DFT results

We ran HSE06 on a two-dimensional crystal of rhombohedral GeSe (R3m) (2-layer) and found that its calculated smallest direct gap is 2.017 eV. In experiments on GeSe (Pnma), the smallest direct gap is 1.52 eV (nanostructure, 4 layers, diffuse reflectance). We ran HSE03 on the (001) facet of ordered Hf0.5Zr0.5O2 (P21/c) (5.4 Å thick film) and found that its calculated smallest direct gap is 4.813 eV. We ran HSE06@PBE on a sheet of MgZnBr4 (C2/m) (3 layers) and found that its calculated smallest direct gap is 4.706 eV. We ran HSE06 on CaMoO4 (I41/a) and found that its calculated smallest direct gap is 4.862 eV. In the lab, it shows a band gap of 3.87 eV (powder, optical band gap). When a two-dimensional crystal of Hf2ZrS6 (C2/m) (1 ML) is calculated with PBE+rVV10L, the calculated smallest direct gap is 1.235 eV. When rock-salt ZnO is calculated with PBEsol, the calculated smallest direct gap is 2.312 eV. Experiment gives ZnO (P63mc) a band gap of 3.2 eV (300 K). When the (100) facet of GeSi5 (Imm2) (5.8 Å film with H-terminated surfaces) is calculated with PBE, the calculated smallest direct gap is 1.460 eV. When Sb2SSeTe (R3m) is calculated with PBE+D3, the calculated smallest direct gap is 0.496 eV. We ran PBE on the (110) facet of zinc-blende Si0.5Ge0.5 (F-43m) (15.8 Å film with H-terminated surfaces) and found that its calculated smallest direct gap is 0.918 eV. When the (100) facet of ordered Cd0.8Hg0.2Te (I-4) (5.1 Å thick film) is calculated with PBEsol, the calculated smallest direct gap is 1.730 eV. In the lab, bulk Cd0.8Hg0.2Te (alloy, F-43m) shows a band gap of 1.05 eV (300 K, optical transmission). When tetragonal WO3 (P4/ncc) is calculated with HSE06, the calculated smallest direct gap is 2.355 eV. In experiments on WO3 (P21/c), the smallest direct gap is 3.5 eV (direct optical gap, photoelectrochemical). We ran HSE06@PBE on the (010) surface of Ge2N2O (Cmc21) (8.8 Å film) and found that its calculated smallest direct gap is 2.776 eV. When a (101) slab of RbInTe2 (slab thickness of about 8 Å) is calculated with HSEsol, the calculated smallest direct gap is 2.226 eV. When ordered Sn0.5Si0.5O2 (Cmmm) is calculated with PBEsol, the calculated smallest direct gap is 1.789 eV. We ran HSE06@PBE on 2H-SiC and found that its calculated smallest direct gap is 5.063 eV. In the lab, SiC (3C, F-43m) shows a smallest direct gap of 6.0 eV (298 K). We ran PBEsol+D3(BJ) on a two-dimensional crystal of ordered InSe0.5S0.5 (Cm) (2-layer) and found that its calculated smallest direct gap is 1.231 eV. We ran PBE+D3(BJ) on the (10-10) facet of wurtzite LiCl (13.6 Å thick film) and found that its calculated smallest direct gap is 5.715 eV. Measurements on bulk LiCl (NaCl structure, Fm-3m) find a band gap of 9.4 eV. When a sheet of gamma-GaSe (R3m) (1 layer) is calculated with LDA, the calculated smallest direct gap is 2.300 eV. As measured, GaSe (R3m) has a band gap of 3.5 eV (film, doped, 1 layer, 77 K, Scanning tunnelling spectroscopy). We ran PBEsol on the (110) facet of Cu4OSe (P-43m) (6.6 Å thick film) and found that its calculated smallest direct gap is 0.941 eV. When the (11-20) facet of wurtzite AlP (P63mc) (5.8 Å thick film) is calculated with WC, the calculated smallest direct gap is 1.481 eV. As measured, bulk AlP (zincblende, F-43m) has a smallest direct gap of 3.63 eV (at zone centre, extrapolated to 0 K). We ran PBEsol on the (010) surface of ZrO2 (Pnma) (6.8 Å film) and found that its calculated smallest direct gap is 3.524 eV. Measurements on bulk ZrO2 (monoclinic, P21/c) find a smallest direct gap of 5.3 eV (electron energy loss spectroscopy). We ran PBEsol on a two-dimensional crystal of HfZr2Se6 (C2/m) (1 ML) and found that its calculated smallest direct gap is 0.472 eV. When the (001) facet of anhydrite II (CaSO4) (14.0 Å thick film) is calculated with HSE06, the calculated smallest direct gap is 7.851 eV. When the (010) facet of LuTaO4 (Pc) (15.1 Å thick film) is calculated with HSE06, the calculated smallest direct gap is 5.450 eV.